Calculated properties

We ran r²SCAN on the (100) surface of SrScSn in P4/nmm (9.5 Å film) and found that its average nearest-neighbor distance is 3.075 Å, its film thickness t from the outermost nuclear positions is 7.149 Å and its smallest interatomic separation is 2.869 Å. When SrPd2GaSn in P4/nmm is calculated with MS0, the D(E) averaged from about 0.4 eV below to about 0.4 eV above EF is 0.519 states/eV per atom. When Fe on the Mn site in a sheet of manganese nickel oxide (Mn₂NiO₈) (1 of 6 replaced) is calculated with r²SCAN, the ΔE_sub is 2.81 eV. We ran HISS on intermetallic Sc₅CoNi₄ in P4/mmm, tetragonal and found that its magnetization M is 0.27 μB/atom. When neutral antisite Ba on the Rh sublattice (5-fold site) in barium rhodium germanide (BaRh₆Ge₄) in P6̄m2, hexagonal (simulation box of 33 atoms) is calculated with GGA-PBEsol, the D(E) averaged from about 0.4 eV below to about 0.4 eV above EF is 0.441 states/eV per atom. When Hf6AgSb2 in P-62m is calculated with SevenNet-l3i5 (machine-learned potential), the average volume per atom is 21.8 A^3/atom. We ran r²SCAN on the (110) surface of V8Ir in I4/mmm (12.6 Å film) and found that its surface formation energy is 3.04 J/m². When Ni substituting for Ge in MgGeP2 in I-42d (1 in 8) is calculated with PBEsol+SOC (remark: doubtful), the total spin magnetic moment of the cell is 0.166 μ_B, the maximum local spin moment is 0.052 μ_B and the maximum absolute site-resolved orbital moment m_orb is 0.003 μ_B. When yttrium palladium platinum silicide (Y₂Pd₃Pt₃Si) in P1, triclinic is calculated with r²SCAN, the formation enthalpy is -1.08 eV/atom. When intermetallic Ca₄Ir(001) surface in I4₁/amd, tetragonal (film thickness 8.1 Å) is calculated with vdW-DF3-opt2, the D(E) averaged from about 0.4 eV below to about 0.4 eV above EF is 0.682 states/eV per atom. We ran r2SCAN+D4 on Cd₄ZnSTe₄ in R3m, rhombohedral and found that its calculated largest gap near EF is 0.771 eV and its calculated occupied-unoccupied gap is 0.771 eV. We ran WC on tetragonal CsAgCl₂(100) surface (film thickness 12.4 Å) and found that its IP is 5.22 eV. We ran r2SCAN+D3(BJ) on cubic potassium germanium fluoride(110) surface (film thickness 11.6 Å) and found that its surface formation energy is 0.29 J/m². When a (010) slab of titanium vanadium oxide (TiVO₄) (~8 Å slab cut parallel to the {100} planes of the tetragonal parent structure) is calculated with HSE06, the calculated VBM–CBM gap is 1.39 eV. We ran r²SCAN on Co on the vanadium site in tantalum vanadium oxide (Ta₂VO₆) in P4₂/mnm, tetragonal (1 of 4 replaced) (remark: not the ground state; doubtful) and found that its maximum local spin moment is 2.622 μ_B. We ran GGA-PBEsol on Mg substituting for Cd in CdP2 in Pna21 (1 in 8) and found that its calculated largest gap near EF is 1.313 eV and its calculated occupied-unoccupied gap is 1.313 eV. When undoped CdP2 (P43212) is measured, the band gap is 2.02 eV (single crystal, 293 K). We ran r²SCAN on La₄BiAsSe₂ in P2/m, monoclinic and found that its D(E) averaged from about 0.4 eV below to about 0.4 eV above EF is 0.442 states/eV per atom. When iron diboride in P6₃/mmc, hexagonal is calculated with r²SCAN, the average volume per atom is 7.5 A^3/atom. When FeB2 (P6/mmm) is measured, the volume is 8.12 Å³/atom (diffraction). When Ga on the Si site in tungsten silicide (W₂Si) in Fddd, orthorhombic (1 of 12 replaced) is calculated with HSE06, the ΔE_sub is 1.33 eV. When a (110) slab of cesium iron selenide (CsFe₂Se₃) in Cmcm, orthorhombic (film thickness 22.1 Å) is calculated with r²SCAN, the calculated VBM–CBM gap is 0.00 eV. When a neutral Zn vacancy defect (site 1 of 4) in Hg₂Zn₄S₃Se₃ in P1, triclinic (supercell size: 24 atoms, reference: pure elements) is calculated with LDA (remark: doubtful: it includes the strain energy of another functional's geometry), the ΔEf is 3.48 eV. We ran GGA-PBEsol on intermetallic Pd₅Pt₇Al₄ in Amm2, orthorhombic and found that its theoretical density is 14.40 g/cm³, its average nearest-neighbor distance is 2.603 Å, its unit cell dimension a is 7.914 Å, its b is 7.638 Å, its lattice parameter c is 7.650 Å and its Pt–neighbour distance averaged over the 12 closest atoms is 2.752 Å. When Ta on the Mg site in magnesium carbodiimide in R3̄m, rhombohedral (1 of 16 replaced) is calculated with AM05, the total spin magnetic moment of the cell is 3 μ_B and the maximum local spin moment is 1.099 μ_B. We ran r²SCAN on a (010) slab of chromium zirconium tantalum carbide (CrZrTaC₃) in Imm2, orthorhombic (film thickness 6.7 Å) and found that its D(E) averaged from about 0.2 eV below to about 0.2 eV above EF is 0.307 states/eV per atom, its spin polarisation in the vicinity of the Fermi level is 35.71 % and its maximum local spin moment is 2.376 μ_B. We ran HSE06 on NaAcPb₂SeS₃ in Imm2, orthorhombic and found that its average volume per atom is 27.5 A^3/atom. We ran r²SCAN on a neutral B-on-N antisite in Y2CoNiB2N2 in P-4m2 (32-atom cell) and found that its D(E) averaged from about 0.4 eV below to about 0.4 eV above EF is 0.268 states/eV per atom. When Zr4V3Fe3W2 in R-3m is calculated with GGA-PBEsol, the magnetization M is 0.19 μB/atom. When hafnium oxide (Hf₄O) in Fdd2, orthorhombic is calculated with r2SCAN+rVV10, the D(E) averaged from about 0.2 eV below to about 0.2 eV above EF is 0.465 states/eV per atom. When Ga₃SiCP₃ in Pm, monoclinic is calculated with GGA-PBEsol, the polycrystalline transverse sound velocity is 4.016 km/s and the θD^el is 514.2 K. When dimanganese boride in I4/mcm, tetragonal is calculated with r²SCAN, the D(E) averaged from about 0.2 eV below to about 0.2 eV above EF is 0.772 states/eV per atom. When Sc₃CuZnCd₂Si₂ in Amm2, orthorhombic is calculated with r²SCAN, the formation enthalpy is -0.52 eV/atom. When a sheet of Pt3TeS4Se in R3 (2 layers) is calculated with rVV10 (remark: doubtful), the IP is 4.80 eV.